When orthorhombic In6AsSb5 (No. 38) is calculated with EV93, the density of states N(E) averaged over approximately EF ± 0.4 eV is 0.336 states/eV per atom.
We ran r²SCAN on the point defect Cu_Ag (5-fold site) in tetragonal BaAg3Sn (No. 107) (substituted fraction x = 1/15) and found that its density of states N(E) averaged over approximately EF ± 0.4 eV is 0.408 states/eV per atom.
We ran PBEsol on Pd substituting for Cu in MgPtCuIn (F-43m) (1 in 8) and found that its density of states N(E) averaged over approximately EF ± 0.4 eV is 0.314 states/eV per atom.
We ran PBEsol on the point defect Na_Ta in 1T-tantalum disulphide (doped with 11.1% sodium) and found that its density of states N(E) averaged over approximately EF ± 0.4 eV is 0.354 states/eV per atom.
When the point defect Zr_Ti in monoclinic TiPt7 (No. 12) (substituted fraction x = 1/4) is calculated with r2SCAN+SOC, the density of states N(E) averaged over approximately EF ± 0.4 eV is 0.789 states/eV per atom.
When monoclinic Co5NiAg2 (No. 8) is calculated with r²SCAN, the density of states N(E) averaged over approximately EF ± 0.4 eV is 0.885 states/eV per atom, the spin polarization near EF is -70.06 % and the highest spin moment of any atom is 1.941 Bohr magnetons.
We ran HSE06 on the point defect Pt_Ti in orthorhombic lanthanum titanium trioxide (No. 62) (substituted fraction x = 1/8) and found that its density of states N(E) averaged over approximately EF ± 0.4 eV is 0.180 states/eV per atom.
When the point defect Co_Zr^0 (14-fold site) in trigonal Zr6CoSe2 (No. 157) (27-site supercell) is calculated with GAM, the density of states N(E) averaged over approximately EF ± 0.4 eV is 0.790 states/eV per atom, the spin polarization near EF is -9.30 %, the total spin moment per cell is 1.91 Bohr magnetons and the highest spin moment of any atom is 1.703 Bohr magnetons.
We ran LDA on the point defect As_i^0 in hexagonal Sc2AsTe (No. 194) (32-site supercell) (remark: doubtful: the average over energy may be far from the value at the Fermi level itself, and can even change the other way) and found that its density of states N(E) averaged over approximately EF ± 0.4 eV is 0.474 states/eV per atom.
When IrRh2Co5 (I4/mmm) is calculated with PBEsol, the density of states N(E) averaged over approximately EF ± 0.4 eV is 1.430 states/eV per atom, the spin polarization near EF is -19.90 % and the highest spin moment of any atom is 1.816 Bohr magnetons.
We ran LDA on a neutral Ti vacancy (6-fold site) in Ti10VSb5 (C2) (32-atom cell) and found that its density of states N(E) averaged over approximately EF ± 0.4 eV is 1.080 states/eV per atom.
We ran r²SCAN on the point defect In_Ga in tetragonal SrAu2ZnGa (No. 119) (substituted fraction x = 1/5) and found that its density of states N(E) averaged over approximately EF ± 0.4 eV is 0.441 states/eV per atom.
We ran PBEsol on the point defect Va_Ni^0 (site 1 of 2) in tetragonal Y4RuNi3 (No. 123) (32-site supercell) and found that its density of states N(E) averaged over approximately EF ± 0.4 eV is 0.585 states/eV per atom.
When the point defect Ga_Ti^0 in L21 TiFe2Ga (32-site supercell) is calculated with BEEF-vdW, the density of states N(E) averaged over approximately EF ± 0.4 eV is 0.876 states/eV per atom, the spin polarization near EF is -47.19 % and the highest spin moment of any atom is 0.984 Bohr magnetons.
When monoclinic SrLa2AlO (No. 10) is calculated with HSE06, the density of states N(E) averaged over approximately EF ± 0.4 eV is 0.372 states/eV per atom.
We ran HSE06 on a neutral Y vacancy (14-fold site) in Y5Ga2Sn (Fmmm) (32-atom cell) and found that its density of states N(E) averaged over approximately EF ± 0.4 eV is 0.603 states/eV per atom.
We ran optB88-vdW on the point defect Al_Zn^0 (site 1 of 2) in tetragonal Zr4Zn3Al (No. 123) (32-site supercell) and found that its density of states N(E) averaged over approximately EF ± 0.4 eV is 0.722 states/eV per atom.
When trigonal Ta3Nb2Mo2P7 (No. 156) is calculated with vdW-DF3-opt1, the density of states N(E) averaged over approximately EF ± 0.4 eV is 0.345 states/eV per atom.
When the point defect Cd_Cu in orthorhombic copper germanium sulphide (Cu2GeS3) (No. 44) (substituted fraction x = 1/10) is calculated with HSEsol, the density of states N(E) averaged over approximately EF ± 0.4 eV is 0.089 states/eV per atom.
When Cu4O3 (I41/amd) is calculated with r2SCAN+D3(BJ), the density of states N(E) averaged over approximately EF ± 0.4 eV is 0.165 states/eV per atom, the spin polarization near EF is -7.63 % and the highest spin moment of any atom is 0.626 Bohr magnetons. In experiments on Cu4O3 (I41/amd), the ordered moment is 0.46 μB (for Cu, on Cu²⁺, the only magnetic site, by neutron diffraction, on a natural single crystal).
We ran r²SCAN on the point defect Al_Co^0 in tetragonal YCoAl5 (No. 123) (28-site supercell) and found that its density of states N(E) averaged over approximately EF ± 0.4 eV is 0.309 states/eV per atom.
When the point defect La_Ti (15-fold site) in hexagonal Ti5Sn3 (No. 193) (substituted fraction x = 1/20) is calculated with SG4, the density of states N(E) averaged over approximately EF ± 0.4 eV is 0.952 states/eV per atom.
When Nb3Te2 (I4/mmm) is calculated with r2SCAN+D3(BJ), the density of states N(E) averaged over approximately EF ± 0.4 eV is 0.515 states/eV per atom.
We ran LDA on the point defect Ti_i^0 in hexagonal Zr2Ti3Al (No. 190) (36-site supercell) and found that its density of states N(E) averaged over approximately EF ± 0.4 eV is 1.164 states/eV per atom.